Computed values

PBE+D3 predicts that In2Ga2As3P (No. 6) has a mean atomic volume of 25.5 Å³ per atom.
DFT (PBEsol) predicts that ferroelectric LiTaO3 (R3c) has a mean atomic volume of 10.5 Å³ per atom. Experimentally, it has a volume of 10.56 Å³/atom (diffraction).
DFT (PBE) predicts that Al2NP (No. 26) has a mean atomic volume of 15.0 Å³ per atom.
PET-MAD-S 1.6 (machine-learned potential) predicts that Ti3MoSi2C6 (No. 5) has a mean atomic volume of 12.1 Å³ per atom.